Computed values

According to DFT (r2SCAN), Ti3Cu2 (I4/mmm, #139) has a G-modulus of 49 GPa and a Young's modulus of 130 GPa.
At the DFT (r2SCAN) level, AgTe2 (Pa-3, #205) shows a G-modulus of 16 GPa and a Young's modulus of 43 GPa.
At the DFT (r2SCAN) level, CuPtO2 (Pmna) shows a G-modulus of 49 GPa and a Young's modulus of 134 GPa.
At the r2SCAN+rVV10 level, PmHg2Te (Cmcm, #63) shows a G-modulus of 20 GPa and a Young's modulus of 54 GPa.
At the DFT (r2SCAN) level, NaPdF3 (Pnma, #62) shows a G-modulus of 21 GPa and a Young's modulus of 58 GPa.
At the DFT (r2SCAN) level, Sc2TcSi2 (C2/m, #12) shows a G-modulus of 69 GPa and a Young's modulus of 174 GPa.
According to r2SCAN+rVV10, HgCd2Se2S (Cmc2_1, #36) has a G-modulus of 14 GPa and a Young's modulus of 38 GPa.
At the DFT (r2SCAN) level, Ni2FeO4 (Fd-3m, #227) shows a G-modulus of 60 GPa and a Young's modulus of 163 GPa.
At the r2SCAN+rVV10 level, BaNiGe (Pnma, #62) shows a G-modulus of 23 GPa and a Young's modulus of 60 GPa.
At the r2SCAN+rVV10 level, CsNaF2 (Cmcm) shows a G-modulus of 7 GPa and a Young's modulus of 20 GPa.
At the DFT (r2SCAN) level, V3Si (P42/n) shows a G-modulus of 52 GPa and a Young's modulus of 143 GPa. Experimentally, V3Si (Pm-3n) has a Young's modulus of 213 GPa (ultrasonic).
According to r2SCAN+rVV10, NaIn5S8 (R-3m, #166) has a G-modulus of 24 GPa and a Young's modulus of 65 GPa.
At the DFT (r2SCAN) level, Ta8InC4 (C2/m, #12) shows a G-modulus of 111 GPa and a Young's modulus of 287 GPa.
At the DFT (r2SCAN) level, HfTaB2 (Amm2, #38) shows a G-modulus of 197 GPa and a Young's modulus of 467 GPa.
At the DFT (r2SCAN) level, CaMgPd (Pnma) shows a G-modulus of 24 GPa and a Young's modulus of 62 GPa.
At the r2SCAN+U level, SnV3O9 (P-1, #2) shows a G-modulus of 34 GPa and a Young's modulus of 79 GPa.